Calculated properties

## β-NaFeO2-type MgSiN$_2$, biaxially strained by +2% in the (010) plane, cell otherwise fixed
PBEsol results
static dielectric constant: 9.3
measured: unstrained MgSiN2 (Pna21): static permittivity = 9.5 (powder)